Calculated properties

According to DFT-PBEsol, PbCrO4 (P21/c) has a theoretical band gap of 1.67 eV. As measured, it has a band gap of 2.3 eV (monazite, monoclinic P21/n, optical absorption). According to PBE0@PBE, a 2D sheet of MgCdI₄ (C2/m, no. 12) (4 layers thick) has a theoretical band gap of 3.92 eV. According to PBE+D3(BJ), a 2D sheet of In₂SeS (P3̄m1, no. 164) (3 layers thick) has a theoretical band gap of 0.94 eV. At the GLLB-SC level, Ge₄SeS₃ (R3m, no. 160) shows a theoretical band gap of 0.91 eV. At the r2SCAN+rVV10 level, titanium(III) oxybromide (Pmmn, no. 59) shows a theoretical band gap of 0.00 eV. In experiments on TiOBr (Pmmn), the optical gap is 2.0 eV (roughly, between 4 and 300 K, by optical transmittance, on a single crystal). According to HSE03, the (11-20) surface of Cd2HgZn2S5 (R3m) (6.0 Å film) has a theoretical band gap of 2.63 eV. According to PBE0, BST 50/50 (I4mm, no. 107) has a theoretical band gap of 4.05 eV. Measurements on Ba0.5Sr0.5TiO3 (alloy, Pm-3m) find an optical gap of 3.96 eV (film). At the r2SCAN+rVV10 level, the (010) surface plane of BaAg₂SnSe₄ (I222, no. 23) (slab thickness = 11.6 Å) shows a theoretical band gap of 1.32 eV. When bulk BaAg2SnSe4 (I222) is measured, the band gap is 1.42 eV (298 K, diffuse reflectance). At the DFT-PBEsol level, a sheet of Sn4MgCd3O8 shows a theoretical band gap of 1.81 eV. At the DFT-PBEsol level, the (001) surface plane of GeSiO₄ (P2₁/c, no. 14) (slab thickness = 7.0 Å) shows a theoretical band gap of 2.92 eV. At the DFT (LDA) level, CuAsN₂ (I4̄2d, no. 122) shows a theoretical band gap of 0.00 eV. According to DFT (LDA), a 2D sheet of W₂SSe₃ (C2/m, no. 12) (1 monolayer) has a theoretical band gap of 1.64 eV. At the DFT (LDA) level, TiSiC2 (P3m1) shows a theoretical band gap of 0.99 eV. According to DFT-HSE06, the (010) surface plane of InGaS₂Te (Imm2, no. 44) (slab thickness = 11.2 Å) (remark: doubtful: the cell's symmetry or starting geometry may have kept it from a lower structure) has a theoretical band gap of 0.00 eV. According to HSE06@PBE, B1 caesium chloride has a theoretical band gap of 6.27 eV. Experiment gives CsCl (Pm-3m) a band gap of 8.1 eV. According to DFT-r2SCAN, the (112̄0) surface plane of TiHfCN (R3m, no. 160) (slab thickness = 7.8 Å) has a theoretical band gap of 0.00 eV. According to PBEsol+U, NbVCO (R3m) has a theoretical band gap of 0.00 eV. At the PW91 level, the (110) surface plane of C49 hafnium disilicide (Cmcm, no. 63) (slab thickness = 10.7 Å) shows a theoretical band gap of 0.00 eV. As measured, bulk HfSi2 (Cmcm) has a band gap of 0 eV (metallic, no gap). At the DFT-HSE06 level, MgCd₃O₄ (Amm2, no. 38) shows a theoretical band gap of 1.71 eV. According to DFT-PBEsol, the (110) surface of ScInN2 (P4/mmm) (11.4 Å film) (remark: doubtful: the gap is so narrow that the bands may be crossed or inverted) has a theoretical band gap of 0.07 eV. According to DFT (LDA), a 2D sheet of SnZnSSe (R3m, no. 160) (3 layers thick) has a theoretical band gap of 0.93 eV. At the DFT-PBE level, RuCoIrNiSi8 (Pmm2) shows a theoretical band gap of 0.00 eV. At the DFT-HSE06 level, a 2D sheet of BiSbTe₃ (P2/m, no. 10) (1 monolayer) shows a theoretical band gap of 1.19 eV. At the DFT-r2SCAN level, the (112̄0) surface plane of CaCuP (P6₃/mmc, no. 194) (slab thickness = 4.0 Å) shows a theoretical band gap of 1.12 eV. As measured, CaCuP (hexagonal, planar Cu-P sheets, P63/mmc) has a band gap of 0.9 eV (film, optical transmission and reflection). At the GW (G0W0@PBE) level, Ge₄TeSe₃ (R3m, no. 160) (remark: doubtful: the gap is so narrow that the bands may be crossed or inverted) shows a theoretical band gap of 0.06 eV. At the DFT-PBEsol level, AlB₂N₃ (I4̄m2, no. 119) shows a theoretical band gap of 3.03 eV. According to revTPSS, Pb₂SnGeCl₈ (Pm, no. 6) has a theoretical band gap of 2.98 eV. According to HSE06@PBE, the (0001) surface plane of α-quartz silicon(IV) oxide (P3₂21, no. 154) (slab thickness = 12.7 Å) has a theoretical band gap of 5.80 eV. In experiments on bulk SiO2 (quartz, P3121), the band gap is 9.0 eV (approximate). According to PW91, scrutinyite-type tin(IV) oxide has a theoretical band gap of 1.42 eV. Experiment gives SnO2 (Pbcn) a band gap of 3.74 eV (film, optical transmission). According to DFT-r2SCAN, the (110) surface of Ti2GaAl (Pmmm) (4.6 Å film) has a theoretical band gap of 0.00 eV. According to DFT-PBEsol, W₂S₃Se (Cm, no. 8) has a theoretical band gap of 0.84 eV. According to DFT-r2SCAN, the (110) surface of zinc-blende SiGe (F-43m) (9.9 Å film, hydrogen-capped) has a theoretical band gap of 1.31 eV. Measurements on Si0.5Ge0.5 (alloy, amorphous) find an optical gap of 1.43 eV (film, hydrogenated a-Si,Ge:H, about 50 at.% Ge, magnetron sputtered, Tauc plot).